Simulation summary

r²SCAN run on TaZrVN3 (P-6) finished: phonon resistivity ρ_ph perpendicular to c at T = 300 K = 62.02 μΩ-cm, phonon-limited resistivity along the c axis at 300 K = 46.80 μΩ-cm, electron-phonon interaction constant lambda = 0.538, mean free path of electrons at 300 K = 4.243 nm
r²SCAN run on Ta2RhAl3 (P63/mmc) finished: V/N = 15.2 A^3/atom
PBEsol run on Mg4InGaP2N8 (Pm) finished: V/N = 11.5 A^3/atom
MACE-MPA-0 (machine-learned potential) run on GaAlNSb (Pmn21) (remark: doubtful: it relaxed to a cell whose proportions differ from the given one's by over 8%) finished: V/N = 19.9 A^3/atom
HISS run on 2H-niobium disulfide, +3% [11-20] uniaxial strain, lateral dimensions fixed finished: theoretical energy gap = 0.00 eV [experiment: unstrained NbS2 (P63/mmc): band gap 0 eV (a metal, no gap)]
RPA@r²SCAN run on Al3GaN4 (Pm-3m) finished: energy of mixing ΔE_mix (reference states: AlN and GaN, both in space group Fm-3m) = 30.16 meV/atom
r²SCAN+SOC run on TaAgCu4 (F-43m) finished: average DOS within approximately ±0.2 eV of the Fermi level = 0.241 states/eV per atom
PBEsol+DMFT run on NiZnF4 (I-4) finished: largest long-lived d-shell local moment in the paramagnetic state = 1.932 μ_B, highest instantaneous on-site magnetic moment of the d electrons = 1.950 μ_B
r²SCAN run on NbRh2Cu (P4/mmm), at the lattice parameters of ZrRh2Cu finished: average nearest-neighbour interatomic distance = 2.716 angstrom, average nearest-neighbor distance at the 12-coordinate Nb site = 2.758 angstrom
HISS run on V2Al (Cmcm) finished: lowest q = 0 optical phonon frequency ν_opt (minus sign if imaginary) = -172.4 cm⁻¹
HSE06 run on BaLaAgS3 (Cmcm), +3% [001] uniaxial strain finished: maximum distance from S to its first-shell neighbors = 3.138 angstrom, mean ε_trans = -0.630 %
G0W0+BSE run on h-boron nitride (P63/mmc), initial structure: P63/mmc finished: lowest direct exciton binding energy = 0.920 eV, energy of the first bright exciton = 5.246 eV, refractive index at 589 nm including excitonic effects = 2.128 [experiment: exciton binding energy 130 meV (hexagonal), refractive index 1.952 (3-coordinated, at 589 nm, mean over crystal directions)]